Calculated properties

crystal & symmetry & measured & functional & volume [Å³ per atom] \\
\hline
Cs2NaVO4 & P21/m & volume 20.14 Å³/atom (diffraction) & r²SCAN & 19 \\
SnMo₆S₈ & R3̄, No. 148 & volume 18.39 Å³/atom (diffraction) & r²SCAN & 19 \\
ferrosoferric oxide & Imma, No. 74 & Fe3O4 (Fd-3m): volume 10.54 Å³/atom (12 K, diffraction) & r2SCAN+U & 11 \\
Li₃Ni₂In₃O₈ & F222, No. 22 & - & r2SCAN+U & 10 \\
Hf3WCo2 & P4/mmm & - & r²SCAN & 17 \\
Mo₂NH & Imma, No. 74 & - & r²SCAN & 9 \\
MoRh2B2 & Cc & - & r²SCAN & 11 \\
Li₂Si₂S₅ & I4̄, No. 82 & - & r²SCAN & 32 \\
tristrontium tellurate & R3̄, No. 148 & Sr3TeO6 (P-1): volume 14.36 Å³/atom (296 K, diffraction) & GGA-PBE & 15 \\
Cs₂FeCrS₄ & Imm2, No. 44 & - & r²SCAN & 32 \\
CsAg₂PS₄ & I222, No. 23 & - & r2SCAN+rVV10 & 25 \\
Na2MgHg3Tl3 & P63/mcm & - & r²SCAN & 26 \\
Sm₂MgGa₂ & P4/mbm, No. 127 & - & GGA-PBE & 25 \\
La2Pt2SiAs & P-3m1 & - & r²SCAN & 23 \\
L12 TaIr₃ & - & volume 14.70 Å³/atom (diffraction) & GGA-PBE & 15 \\
Gd₃Pt₂Au₄In₃ & I4/mmm, No. 139 & - & r²SCAN & 21 \\
Mn₄RuB₂P & I4/mcm, No. 140 & - & r²SCAN & 11 \\
TiFe₄As₂ & P4₂/mnm, No. 136 & - & r²SCAN & 14 \\
caesium hydrogen selenate & P2₁/c, No. 14 & - & r2SCAN+rVV10 & 17 \\
Mn₂Fe₂Pt₄B & P4/mmm, No. 123 & - & r²SCAN & 14 \\
ThRu₂P₂ & P4/nmm, No. 129 & - & r²SCAN & 17 \\
Li₂SiSe₃ & Cmc2₁, No. 36 & - & r2SCAN+rVV10 & 23 \\
orthorhombic caesium perrhenate & - & - & r²SCAN & 21 \\
TlCoS₂ & R3̄m, No. 166 & - & GGA-PBE & 19 \\